Hf3N4 in Cmcm by HSE06 => V/N 11.9 Å^3/atom [experimental value: Hf3N4 (I-43d): volume = 10.75 Å³/atom (diffraction)]
CuHg2AlTe4 in I-4 by HSE06 => V/N 31.1 Å^3/atom
Y2Mg2Zn15 in No. 166 by r²SCAN => V/N 16.0 Å^3/atom
YRhAl5 in No. 123 by r²SCAN => V/N 17.9 Å^3/atom
CaNiGe2 in Cmcm by r²SCAN => V/N 18.2 Å^3/atom
GdTiO3 in Pnma by r2SCAN+U => V/N 11.9 Å^3/atom
chromium(II) hydride in No. 166 by HSE06+D3 => V/N 7.2 Å^3/atom
indium pyrosilicate in No. 14 by r2SCANh => V/N 11.8 Å^3/atom [experimental value: In2Si2O7 (C2/m): volume = 11.89 Å³/atom (300 K, diffraction)]
WON in No. 14 by r²SCAN => V/N 11.2 Å^3/atom
FeGeSi30 in No. 1 by r²SCAN => V/N 20.0 Å^3/atom
CsICl2 in P63/mmc by HSE06+D3 => V/N 36.0 Å^3/atom [experimental value: CsICl2 (R-3m): volume = 35.27 Å³/atom (diffraction)]
Ti4C2N in No. 65 by r²SCAN => V/N 11.2 Å^3/atom